Simulation summary

DFT-PBEsol predicts that Ag1 Co2 Sb4 (space group R-3m, #166) has a V/N of 19.6 Å3/atom.
DFT (r2SCAN) gives Pb7 Sc3 (space group Cmmm, #65) a V/N of 26.5 Å3/atom.
rVV10 gives Re1 Se7 Te1 W3 (space group P3m1, #156) a V/N of 21.8 Å3/atom.
DFT (r2SCAN) gives Au1 Pt4 Ti5 (space group P4/mmm, #123) a V/N of 15.5 Å3/atom.
hybrid DFT (HSE06) predicts that Cs2KCoC6N6 (space group Fm-3m) has a V/N of 24.1 Å3/atom.
DFT (r2SCAN) predicts that Ni3ZnO7 (space group R-3) has a V/N of 10.1 Å3/atom.
DFT (r2SCAN) predicts that Mn1 P2 W1 (space group P63/mmc, #194) (remark: doubtful) has a V/N of 13.8 Å3/atom.
hybrid DFT (HSE06) predicts that Ag6 Ba2 In1 (space group P-3m1, #164) has a V/N of 25.7 Å3/atom.
AM05 gives ferroelectric LiTaO3 (space group R3c) a V/N of 10.6 Å3/atom. Experiment gives it a volume of 10.57 Å³/atom (293 K, diffraction).
OFR2 gives Ir2 Nb1 (space group P6/mmm, #191) a V/N of 15.4 Å3/atom.
PET-OMat-S+D3(BJ) (machine-learned potential) predicts that Be2 S3 Te2 Zn3 (space group R3m, #160) has a V/N of 20.4 Å3/atom.
DFT (r2SCAN) predicts that Ca1 In6 Ni2 Pd2 (space group Amm2, #38) has a V/N of 19.7 Å3/atom.